First-principles data

[GGA-PBE] ScFeGe (scandium iron germanide) in P-62m, hexagonal, NSP calculation: lattice constant a = 6.729 Å, c-axis lattice parameter = 3.517 Å, crystallographic density D_x = 6.265 g/cc, mean nearest-neighbour distance = 2.549 Å [experimental value: ScFeGe (P-62m): a = 6.547 Å]
[rev-vdW-DF2] NiBr2 (nickel bromide) in P4_2/mnm, tetragonal (remark: doubtful: a missing or small moment may come from starting with too little spin, or none): atomic volume = 21.8 Å³ per atom [experimental value: NiBr2 (R-3m): volume 24.21 Å³/atom (diffraction)]
[GGA-PBEsol] Rh-Cu-Al compound RhCuAl2 in C2/m, monoclinic: lattice constant a = 8.219 Å, b-axis lattice constant = 2.853 Å, c-axis lattice parameter = 4.710 Å, crystallographic density D_x = 6.785 g/cc, mean nearest-neighbour distance = 2.558 Å, cell angle beta (conventional cell) = 102.3 °
[GGA-PBEsol] HfVCSi in R3m: Fermi-surface average of v_F = 2.870 10⁵ m/s, near-E_F spin polarization = 0.09 %, largest atomic spin magnetic moment = 0.333 μB